First-principles data

chalcopyrite zinc tin arsenide, +1.5% biaxial strain parallel to (001); DFT-HSE06; cell parameter a: 5.968 angstrom; c-axis lattice parameter: 11.61 angstrom; density: 5.364 g/cm3; average distance from each atom to its closest neighbor: 2.531 angstrom; shortest center-to-vertex distance in the As coordination polyhedron: 2.500 angstrom; longest As–neighbour distance in the first coordination sphere: 2.625 angstrom; vs observed: unstrained ZnSnAs2 (I-42d): density 5.53 g/cm³ (298 K, pycnometry); unstrained ZnSnAs2 (chalcopyrite, I-42d): a = 5.851, c = 11.704 Å (298 K)
C₁₀H₄F₃NO₂S (P2₁/c), at a pressure of 6 GPa; r²SCAN+D3(BJ); cell parameter a: 5.598 angstrom; unit-cell edge length b: 20.72 angstrom; c-axis lattice parameter: 7.977 angstrom; density: 2.327 g/cm3; average distance from each atom to its closest neighbor: 1.261 angstrom; shortest center-to-vertex distance in the F coordination polyhedron: 1.342 angstrom; vs observed: C10H4F3NO2S (P21/c): a = 6.012 Å (single crystal, 120 K, single-crystal X-ray diffraction, on the paper's own axes)